Computed values

compound, space group, case, experimental value, method, result
SiO2 (silica), P6422, "+2.4% strain along [1-100], no Poisson relaxation", "unstrained SiO2 (P42/mnm): optical gap 8.75 eV (single crystal, 290 K, optical absorption threshold)", HSE06@PBE, theoretical smallest direct gap 7.480 eV
ZrWC2, P4/mmm, -, -, r2SCAN, volume 11.5 Å³/atom
O3-sodium cobalt oxide, R-3m, -, -, MACE-MPA-0 (machine-learned potential), bulk modulus 86 GPa
InH2F, P4/mmm, +1.5% strain applied along the [001] axis, -, PET-OMat-S (machine-learned potential), volume 15.8 Å³/atom